First-principles data

Cs20Li2Cu8TiNb8MoTe40 [No. 5]
functional: DFT (r2SCAN)
mean atomic volume: 40.9 Å^3/atom

Sn3O4 [No. 14]
functional: r2SCAN+rVV10
mean atomic volume: 16.1 Å^3/atom

TaTe2 [No. 190]
functional: r2SCAN+rVV10
mean atomic volume: 28.7 Å^3/atom
experiment: TaTe2 (C2/m): volume 26.32 Å³/atom (diffraction)

Hf22N23 [No. 164]
functional: DFT (r2SCAN)
mean atomic volume: 12.0 Å^3/atom

Ba7Bi3 [No. 139]
functional: r2SCAN+rVV10
mean atomic volume: 43.9 Å^3/atom

Lu2Te3 [No. 166]
functional: r2SCAN+D4
mean atomic volume: 33.3 Å^3/atom

TiCu6Ga6 [No. 71]
functional: DFT (r2SCAN)
mean atomic volume: 13.6 Å^3/atom

wollastonite (CaSiO3) [P-1]
functional: DFT (r2SCAN)
mean atomic volume: 13.2 Å^3/atom
experiment: volume 13.36 Å³/atom (diffraction)

trirutile ZnSb2O6
functional: DFT (r2SCAN)
mean atomic volume: 11.3 Å^3/atom
experiment: volume 11.19 Å³/atom (diffraction)

Ba6La2Al4O15 [No. 36]
functional: DFT (r2SCAN)
mean atomic volume: 15.5 Å^3/atom

MgZnPN3 [No. 9]
functional: r2SCAN+rVV10
mean atomic volume: 10.6 Å^3/atom

CsAsS2 [No. 12]
functional: r2SCAN+rVV10
mean atomic volume: 32.3 Å^3/atom